First-principles data

We ran DFT-r2SCAN on monoclinic Co₂NiAl₃ intermetallic (space group C2/m, no. 12) (-4.5% biaxial strain in the (001) plane) and found that its lattice parameter along the a axis is 7.982 Å, its cell length b is 3.629 Å, its c is 5.014 Å, its crystal density is 6.304 g/cm3, its average nearest-neighbor distance is 2.369 Å and its minimum distance from Co to its nearest neighbors is 2.372 Å.
When tetragonal barium cobalt gold nitride Ba₂CoAuN (space group P4/mmm, no. 123) is calculated with DFT-r2SCAN, the lattice parameter along the a axis is 5.754 Å, the c is 3.532 Å, the crystal density is 7.733 g/cm3, the average nearest-neighbor distance is 2.532 Å, the minimum distance from Co to its nearest neighbors is 1.766 Å and the longest Co–neighbour distance in the first coordination sphere is 1.766 Å.
We ran DFT-r2SCAN on rhombohedral CsBiSTe (space group R3m, no. 160) and found that its lattice parameter along the a axis is 4.398 Å, its c is 25.63 Å, its crystal density is 5.819 g/cm3 and its average nearest-neighbor distance is 3.110 Å.
We ran DFT-PBEsol on Fe2Si (space group P-3m1) (+0.5% biaxial strain in the (0001) plane) and found that its lattice parameter along the a axis is 3.903 Å, its c is 4.761 Å, its crystal density is 7.391 g/cm3, its average nearest-neighbor distance is 2.362 Å, its minimum distance from Fe to its nearest neighbors is 2.353 Å and its longest Fe–neighbour distance in the first coordination sphere is 2.411 Å. In experiments on unstrained Fe2Si (P-3m1), a = 3.978, c = 5.069 Å (single crystal, single-crystal X-ray diffraction). In experiments on unstrained Fe2Si (phase not stated), the density is 7 g/cm³.